## Ge2N4Si (space group R3m), +3% isotropic strain within the (11-20) plane
DFT (PBEsol) results
lattice constant c: 14.39 Å
density: 5.517 g/cm³
mean distance to the nearest neighbour: 1.900 Å
shortest distance from Ge to its first shell of neighbours: 1.898 Å
longest distance from Ge to its first shell of neighbours: 2.065 Å
strain normal to the (11-20) plane: -1.022 %

## Al3Gd2Mg (space group P63/mmc)
PBE+U results
lattice constant a: 5.733 Å
lattice constant c: 9.260 Å

## AlGaO6Sc2 (space group P-6m2)
rVV10 results
calculated band gap: 3.1 eV

## ordered W0.5Mo0.5O2 (space group P-6m2), -1% isotropic strain within the (0001) plane
MS2 results
mean electron effective mass: 0.62 electron masses

## Ge4MnSe2Te3 (space group I4mm), +2% [001] uniaxial strain
DFT (PBE) results
volume: 26 Å³ per atom

## MnNi6Pt (space group P4/mmm)
DFT (PBEsol) results
lattice constant a: 3.553 Å
lattice constant c: 7.128 Å
density: 11.11 g/cm³
mean distance to the nearest neighbour: 2.489 Å

## HfRu2Si2Sr (space group P4mm)
MACE-MPA-0 (machine-learned potential) results
lowest optical phonon at the zone centre (negative if imaginary): 68.72 cm⁻¹

## CNRuW (space group Pmm2), cell parameters taken from TaWCN
DFT (PBEsol) results
density of states within about 0.2 eV of the Fermi level: 0.837 states/eV per atom
mean Fermi velocity: 2.908 10⁵ m/s

## Se4SnZr (space group P2/m)
DFT (PBEsol) results
density of states within about 0.2 eV of the Fermi level: 0.245 states/eV per atom

## ordered Zr0.5Ti0.5Si (space group Pmn21), -4.5% [010] uniaxial strain
PET-OMAD-S (machine-learned potential) results
volume: 16 Å³ per atom

## In3AlO6 (space group R-3), R3 order with 12% unlike pairs
DFT (PBE) results
mean electron effective mass: 0.19 electron masses

## BiSb3SeTe5 (space group Cm)
SevenNet-0+D3(BJ) (machine-learned potential) results
lowest optical phonon at the zone centre (negative if imaginary): 30.89 cm⁻¹

## rutile VO2 (space group P42/mnm)
AM05 results
density of states within about 0.2 eV of the Fermi level: 0.526 states/eV per atom
spin polarisation near the Fermi level: 78.46 %
largest spin moment on one atom: 1.006 μB

## rock salt NZr (space group Fm-3m)
WC results
density of states within about 0.2 eV of the Fermi level: 0.334 states/eV per atom
mean Fermi velocity: 10.17 10⁵ m/s
shear modulus (Hill average): 163.5 GPa
Young's modulus (Hill average): 407.1 GPa
elastic constant C11: 584.1 GPa
elastic constant C12: 107.2 GPa
experimental value: shear modulus = 160 GPa, Young's modulus = 510 GPa (fcc), C11 = 471 GPa (rock salt), C12 = 88 GPa (295 K, neutron scattering)

## Cu2S4SnZn (space group I-42m)
DFT (r2SCAN) results
energy relative to the Pmn21 structure: -5.69 meV/atom

## AlGa5N6 (space group P3m1), -1% isotropic strain within the (0001) plane
GFN1-xTB (tight binding) results
volume: 13 Å³ per atom

## YGaO3 (space group R-3c), on the lattice of YAlO3
WC results
remark: doubtful
hole mass (harmonic mean over directions): 1.530 m_e

## Mg2ScTa (space group Pmm2)
DFT (LDA) results
volume: 19 Å³ per atom

## Al2LuO6Y (space group Imm2)
DFT (r2SCAN) results
formation energy: -3.6 eV per atom

## YTaBr2Cl6 (space group P1), +1% uniaxial strain along [001], other dimensions held
PBE+D3(BJ) results
remark: doubtful
mean electron effective mass: 2.26 electron masses

## O2S3SeTiZr, free-standing 2D crystal
hybrid DFT (HSE06) results
calculated band gap: 1.6 eV

## As2CsF12Tl (space group P-1)
DFT (PBEsol) results
formation energy: -2.2 eV per atom

## perovskite CoF3Rb
PET-OMat-S (machine-learned potential) results
volume: 15 Å³ per atom

## HgTe3Zn2 (space group P63mc)
DFT (PBEsol) results
density: 6.583 g/cm³
mean distance to the nearest neighbour: 2.661 Å
lattice constant a: 4.378 Å
lattice constant c: 21.71 Å
mean distance from the Hg site to its 4 nearest neighbours: 2.775 Å